Simulation summary

At the optB86b-vdW level, Ta2Mn3Al (space group #123) shows a total magnetic moment per atom of 0.3 μB per atom. According to LDA, InGa5P6 (space group Pmm2) (+1.5% shear strain between [100] and [010]) (remark: doubtful) has a CBM effective mass of 0.09 m₀. According to MACE-MPA-0 (machine-learned potential), Sr4MgO5 (space group #139) has an elastic tensor component C44 of 58.64 GPa, a Voigt-Reuss-Hill Poisson ratio ν_VRH of 0.217, a longitudinal sound velocity vl (polycrystalline) of 5.953 km s⁻¹, an aggregate shear-wave velocity VS of 3.580 km s⁻¹ and an elastic Debye temperature θD of 464.4 K. According to PBEsol, GaBN2 (space group R3m) has an elastic tensor component C13 of 113.1 GPa, an elastic tensor component C33 of 660.7 GPa, an elastic tensor component C44 of 132.2 GPa, a Voigt-Reuss-Hill Poisson ratio ν_VRH of 0.269, an empirically estimated Vickers hardness of 20.29 GPa and a longitudinal sound velocity vl (polycrystalline) of 8.983 km s⁻¹. At the LDA+U level, ruthenium tetraoxide (space group #121) shows an elastic tensor component C33 of 50.05 GPa, an elastic tensor component C44 of 16.79 GPa and a Voigt-Reuss-Hill Poisson ratio ν_VRH of 0.253. At the MACE-MPA-0 (machine-learned potential) level, Ta4Pd3Au (space group #6) shows an incompressibility of 184 GPa. According to PBEsol, La2Y4Li5Au (space group #139) has a V/N of 25 Å³ per atom. According to SevenNet-l3i5+D3(BJ) (machine-learned potential), Rb5RhSeO2 (space group #123) has an arithmetic mean of the Voigt and Reuss shear moduli of 9.12 GPa, a Young's modulus (Voigt–Reuss–Hill average) of 24.22 GPa, an elastic tensor component C11 of 41.36 GPa, an elastic tensor component C12 of 7.65 GPa, an elastic tensor component C13 of 13.39 GPa and an elastic tensor component C33 of 66.33 GPa. According to LDA, Ti7In4 (space group #166) has a DOS near EF (about ±0.4 eV) of 1.360 states/eV per atom. According to PBEsol, Pr2ZrO2 (space group #139) has an electron spin polarization in an energy window around EF of 70.16 %, a largest local spin magnetic moment μ_spin of 1.963 μB, an arithmetic mean of the Voigt and Reuss shear moduli of 24.44 GPa, a Young's modulus (Voigt–Reuss–Hill average) of 62.59 GPa, an elastic tensor component C11 of 107.5 GPa and an elastic tensor component C12 of 32.33 GPa. According to PBEsol, MgMnSe2 (space group #115) (P = 1.5 GPa) has a volumetric change of -2.671 %. At the r²SCAN level, silver gallium disulfide (space group #156) shows a calculated smallest valence-to-conduction band gap at the same k-point of 1.518 eV. Experimentally, AgGaS2 (chalcopyrite, I-42d) has a band gap of 2.68 eV. At the HSE06 level, Fe3MnNi12 (space group P4/mmm) shows a V/N of 11 Å³ per atom. According to BEEF-vdW, RbLuTe2 (space group P63/mmc) (remark: without LO-TO splitting) has a top zone-centre optical mode of 144 cm⁻¹. According to HSE06, IrPd2 (space group #139) (P = 8 GPa) has a calculated E_gap of 0.0 eV. At the PBEsol level, CrNi3S4 (space group #215) (remark: without LO-TO splitting) shows a top zone-centre optical mode of 466 cm⁻¹. At the PBEsol level, Al5N3As2 (space group C2) (remark: doubtful) shows a directional harmonic mean hole mass ⟨1/mh*⟩⁻¹ of 1.117 m₀. According to PBEsol, Mn3ZnC2 (space group P63/mmc) (spins ferromagnetic) has an incompressibility of 190 GPa. At the PET-MAD-S 1.6 (machine-learned potential) level, TiNi2Pt (space group #123) (+1.5% equibiaxial strain in (001)) shows a ΔE vs. the undeformed cell of 5.599 meV per atom and a ⟨σ∥⟩ (tension positive) of 4.572 GPa. According to MS-PBEl, ZrTiS4 (space group #12) (remark: doubtful: it includes the strain energy of another functional's geometry) has a formation energy from the elements of -1.4 eV/atom. According to HSE06, vysotskite (palladium monosulfide) (space group #84) (+2.4% [100] uniaxial strain) has a V/N of 17 Å³ per atom. Measurements on unstrained PdS (P42/m) find a volume of 17.07 Å³/atom (diffraction). According to SevenNet-0 (machine-learned potential), SrCuBr4 (space group #140) has a V/N of 30 Å³ per atom. According to r²SCAN, Ti4RuCo4Ni (space group P4/mmm) has a V/N of 13 Å³ per atom. According to PET-OMAD-S (machine-learned potential), Ta2ZrTiSi4 (space group #6) has a lowest optical phonon frequency at Γ (imaginary shown as negative) of 115.1 cm⁻¹. According to WC, CsCl-type cobalt monosilicide (-1.5% equibiaxial strain in (001)) has a V/N of 11 Å³ per atom. At the PBEsol level, WCuNi6 (space group #123) shows a DOS near EF (about ±0.2 eV) of 0.771 states/eV per atom. At the PET-MAD-S 1.6 (machine-learned potential) level, CsLiHgTe2 (space group I-4m2) shows an elastic tensor component C44 of 11.31 GPa, a Voigt-Reuss-Hill Poisson ratio ν_VRH of 0.240, a longitudinal sound velocity vl (polycrystalline) of 2.474 km s⁻¹, an aggregate shear-wave velocity VS of 1.446 km s⁻¹ and an elastic Debye temperature θD of 147.1 K. According to HSE06, AsP (space group #12) has a DOS near EF (about ±0.2 eV) of 0.060 states/eV per atom. According to PET-OMat-S (machine-learned potential), Mg3La3Pt2Li (space group #189) has a formation energy from the elements of -0.6 eV/atom. At the r²SCAN level, In2Ga2Al3P7 (space group #160) shows a formation energy from the elements of -0.5 eV/atom. According to HSE06@PBE, Y4SiO8 (space group C2/m) (at 3 GPa) has a calculated smallest valence-to-conduction band gap at the same k-point of 5.365 eV. According to HSE06, Pb2Ga2O5 (space group Immm) (on the lattice of Pb2Al2O5) has a calculated smallest valence-to-conduction band gap at the same k-point of 3.145 eV.